Formula, Space group, System, Theory, Remark, Ionization energy [eV], experiment
Ga2SeS, -, sheet, r²SCAN, doubtful, 6.31, -
orthorhombic TiGeO4 (100) surface, Cmmm, 9.6 Å film, B3LYP, -, 8.81, -
MgMnZn2Cl8, -, sheet, PBE0, -, 8.37, -
tetragonal TiHfSe4 (110) surface, I41/amd, 12.5 Å film, LDA, -, 6.06, -
chlorargyrite (silver(I) chloride), -, "(001) surface plane, 14.0 Å film", r²SCAN, -, 5.71, AgCl (Fm-3m): ionisation energy = 7.55 eV (UPS)
BiSb5Se2Te7, Cm, "sheet, 2 layers", r²SCAN+rVV10, doubtful, 5.14, -
wurtzite zinc(II) oxide (10-10) surface, -, 5.6 Å film, GGA-PBEsol, -, 5.89, ionisation energy = 7.82 eV ((10-10) face)
rutile-type zirconium dioxide (100) surface, P42/mnm, 12.3 Å film, GGA-PBEsol, -, 7.41, -
trigonal Sn3Ge2Si (11-20) surface, P3m1, "8.6 Å film, hydrogen-capped", GGA-PBE, -, 4.64, -
monoclinic SnGeTe2 (010) surface, Cm, 8.5 Å film, PW91, -, 4.48, -
Mg2PCl, P-6m2, "(11-20) surface, 6.7 Å film", PBE0@PBE, -, 5.80, -
rock-salt RbBr, Fm-3m, "(001) surface, 13.6 Å film", SCAN, -, 6.13, -
CdTiCl6, -, sheet, GGA-PBE, -, 7.86, -
monoclinic Al4GeO8 (001) surface, C2/m, 15.2 Å film, r²SCAN, -, 6.92, -
β-CdH2O2, -, "two-dimensional crystal, 2 layers", HSE06@PBE, -, 5.61, -
ε-gallium(II) telluride, -, "two-dimensional crystal, 2 layers", rev-vdW-DF2, doubtful, 5.06, GaTe (C2/m): ionisation energy = 4.95 eV
chalcopyrite zinc tin phosphide (110) surface, I-42d, 7.9 Å film, GGA-PBE, -, 5.13, ZnSnP2 (I-42d): ionisation energy = 5.2 eV
tetragonal bismuth oxytelluride (101) surface, I4/mmm, 7.6 Å film, GGA-PBE, -, 4.07, -
orthorhombic CdMgF4 (100) surface, Cmmm, 3.5 Å film, GGA-PBEsol, -, 6.97, -
GeSiO4, C2, "(001) surface, 19.0 Å film", PBE+D3(BJ), -, 8.25, -
Ba3GaN3, P63/m, "(0001) surface, 14.2 Å film", GGA-PBEsol, -, 2.89, -
trigonal Bi2SrO6 (11-20) surface, P-31m, 8.4 Å film, LDA, -, 6.94, -
Zr2HfSeS5, -, two-dimensional crystal, GGA-PBE, -, 6.17, -
PbSO3, P21/m, "(010) surface, 8.1 Å film", PBE+rVV10L, -, 5.99, -
orthorhombic CeTh2O6 (001) surface, Immm, 11.7 Å film, r²SCAN, -, 4.65, -
tetragonal GeSc2Te4 (100) surface, I-4m2, 14.6 Å film, r²SCAN, -, 4.84, -
monoclinic Bi2Sb2Se3Te3 (010) surface, Cm, 4.2 Å film, GGA-PBE, -, 5.10, -
chalcopyrite BeSiN2, I-42d, "(110) surface, 10.1 Å film", HSE, -, 7.02, -
antimony sulfide, -, two-dimensional crystal, HSE06@PBE, -, 5.85, -
SnGeS2Se2, P2/m, "sheet, 2 layers", PBE+D3(BJ), -, 5.73, -
rhombohedral SnGe (11-20) surface, R-3m, "8.8 Å film, hydrogen-capped", GGA-PBE, -, 4.52, -
HgP4, P21/c, "(010) surface, 7.8 Å film", r²SCAN, -, 5.08, -